{"compound": "SnSi4C5", "space_group": "I-4, #82", "method": "PBE", "remark": "doubtful: it includes the strain energy of another functional's geometry", "E_form [eV/atom]": -0.01}
{"compound": "La2Ti2O7", "space_group": "Cmc21", "method": "PBEsol", "average volume per atom [Å³ per atom]": 12.4, "experiment": "La2Ti2O7 (P21): volume 12.65 Å³/atom (diffraction)"}
{"compound": "SnGe4SeTe4", "space_group": "Cm, #8", "system": "-2% biaxial strain in the (100) plane", "method": "r²SCAN+rVV10", "distance from germanium to the furthest atom in its first coordination sphere [Å]": 3.143, "lattice strain Δd/d0 of the (100) planes [%]": 2.006}
{"compound": "KLiNb2Se4", "space_group": "P-3m1, #164", "system": "+1% uniaxial strain along [11-20]", "method": "PBEsol", "average volume per atom [Å³ per atom]": 20.0}